DFT (PBEsol) gives monoclinic ordered Cs$_{0.5}$Rb$_{1.5}$PdTe$_2$ in No. 5 (remark: doubtful) an electron band mass of 0.47 m₀.

DFT-LDA gives SrY2O4 in Fd-3m a hole eff. mass (directional harmonic avg.) of 1.496 m₀.

DFT (PBEsol) predicts that tetragonal Cu$_2$ScYO$_2$Se$_2$ in No. 99 (remark: doubtful) has an average high-frequency dielectric constant of 9.142 and a polarization-averaged long-wavelength refractive index of 3.024.

PET-OMAD-S (machine-learned potential) predicts that hexagonal ordered NbSe$_{0.25}$S$_{0.75}$ in No. 187 has a Θ$_D$ (elastic) of 422.0 K.

DFT (PBEsol) predicts that tetragonal PtLaSi in No. 109 (remark: without LO-TO splitting) has a highest phonon wavenumber at q = 0 (without LO–TO splitting) of 339 cm⁻¹.

DFT (PBEsol) predicts that monoclinic Au$_3$K$_2$CsBr$_6$ in No. 12 has a volume per atom of 47 Å^3/atom.

DFT (PBEsol) gives KSrMg4 in F-43m (remark: doubtful) an electronic density of states near the Fermi level (within about 0.2 eV) of 0.747 states/eV per atom.

DFT (r2SCAN) predicts that rhombohedral BiAlHg$_2$O$_6$ in No. 146 has an E$_f$ of -1.2 eV atom⁻¹.

r²SCAN+D3(BJ) predicts that rhombohedral carbon disulfide in No. 167 (under 8 GPa) has a lattice constant a of 10.60 angstrom, a c of 13.22 angstrom, a mass density of 2.357 g/cm³, an average nearest-neighbor distance of 1.543 angstrom, a shortest center-to-vertex distance in the S coordination polyhedron of 1.540 angstrom and a maximum first-shell bond length around sulfur of 1.544 angstrom. Experimentally, CS2 (Cmce) at ambient pressure has a density of 1.554 g/cm³.

HSE03 predicts that orthorhombic ordered NbTaSi$_{0.25}$Ge$_{0.75}$ in No. 38 has a volume per atom of 17 Å^3/atom.

mBEEF gives Hg4BiSb7 in P3m1 a calculated band-gap energy of 0.0 eV.

r²SCAN+rVV10 predicts that triclinic SnCuF$_6$ in No. 2 (-1.5% [010] uniaxial strain) has a volume per atom of 12 Å^3/atom. Measurements on unstrained SnCuF6 (P-1) find a volume of 13.44 Å³/atom (diffraction).